Calculated properties

r2SCANh run on tetragonal AgGaS₂ finished: mean atomic volume = 21.5 Å^3/atom [observed: volume = 21.15 Å³/atom (diffraction)]